First-principles data

- CaB2O4 [P1]: PBEsol+D3 calculated width of the largest electronic gap close to E_F 5.793 eV, calculated highest occupied to lowest unoccupied eigenvalue gap 5.793 eV
- CsRbSb2S4(100) surface [C2, monoclinic], d_slab = 11.8 Å: optPBE-vdW ionisation energy 4.8 eV
- TlCdInBr6(11-20) surface [P312, trigonal], d_slab = 7.0 Å: r2SCAN ionisation energy 7.4 eV
- coloradoite (HgTe), P at the Te position (PTe), substitution level 1/16: r2SCAN unit cell dimension a 6.525 Å, mean distance between the dopant and its 4 nearest neighbours 2.485 Å, per-atom volume change ΔV/V_0 -2.480 %
- SrPt3Ga4 [P4/mmm], Ni substituting for Pt (5-fold site), 8.33% Ni: r2SCAN unit cell dimension a 4.305 Å, c-axis lattice parameter 8.153 Å, mean distance between the dopant and its 5 nearest neighbours 2.455 Å, per-atom volume change ΔV/V_0 -1.067 %
- Rb3AuSn4 [Pmmn], (100) surface, 14.1 Å film: HSE06 electron affinity χ 2.4 eV
- Ta8VN9 [R3m, rhombohedral], two solute atoms near each other: HSEsol (remark: doubtful: it includes the strain energy of another functional's geometry) energy of the pair relative to the two isolated defects 0.081 eV
- Rb2KTcO4(100) surface [I-4, tetragonal], d_slab = 6.3 Å: PBEsol ionisation energy 2.5 eV
- HfZrGe2 [R-3m], neutral Zr-on-Hf antisite, 28-atom cell: WC DOS within ~0.4 eV of E_F 0.277 states/eV per atom
- ordered Hf0.5Ti0.5Br3 [P-31m, trigonal], Se at the Br position (SeBr), 16.7% Se-doped: r2SCAN+D3(BJ) DOS within ~0.4 eV of E_F 0.076 states/eV per atom, degree of spin polarisation around E_F 41.30 %, net spin magnetization integrated over the cell 1 μ_B, maximum local spin moment 0.739 μ_B
- Au3InSb2 [I4/mmm, tetragonal]: PET-MAD-S 1.6 (machine-learned potential) (remark: without LO-TO splitting) maximum zone-center phonon frequency (no LO-TO splitting) 145 cm-1
- Ti2In3(100) surface [P4/m, tetragonal], d_slab = 10.1 Å: r2SCAN+SOC (remark: doubtful: it includes the strain energy of another functional's geometry) specific surface energy 1.3 J/m^2
- hilgardite-1A (Ca2H2B5O10Cl), neutral O-site vacancy (VO) (site 5 of 10), 40-atom supercell: r2SCAN calculated width of the largest electronic gap close to E_F 4.757 eV, calculated highest occupied to lowest unoccupied eigenvalue gap 4.757 eV
- Ga2NAs [R3m, rhombohedral], neutral As-site vacancy (VAs), pure-element reservoirs, 28-atom supercell: LDA (remark: doubtful: it includes the strain energy of another functional's geometry) formation energy E_f 0.4 eV
- SrMg11Ni [P-1, triclinic]: HSEsol DOS within ~0.4 eV of E_F 0.429 states/eV per atom
- chalcopyrite ZnSnP2 [I-42d], V substituting for Sn, 1 in 8: HSE06 (remark: doubtful) calculated width of the largest electronic gap close to E_F 0.856 eV; vs lab value: undoped ZnSnP2 (I-42d): band gap 1.67 eV (295 K, band-to-band photoluminescence)